First-principles data

* low quartz (silicon(IV) oxide), pressure: 4.5 GPa: M06-SX calculated minimum vertical band gap 8.907 eV [observed: SiO2 (P42/mnm) at ambient pressure: optical gap 8.75 eV (single crystal, 290 K, optical absorption threshold)]
* orthorhombic BeHg$_3$S$_2$Se$_2$ (#42): DFT-PBEsol lowest zone-centre optic mode frequency (negative when imaginary) 23.81 cm^-1
* rhombohedral AuIrS$_2$ (#166): DFT-r2SCAN harmonic average of the effective mass of holes over crystal directions 0.597 m_0
* Ca2Cu2AsSb (P-6m2): DFT (LDA) lowest zone-centre optic mode frequency (negative when imaginary) 31.36 cm^-1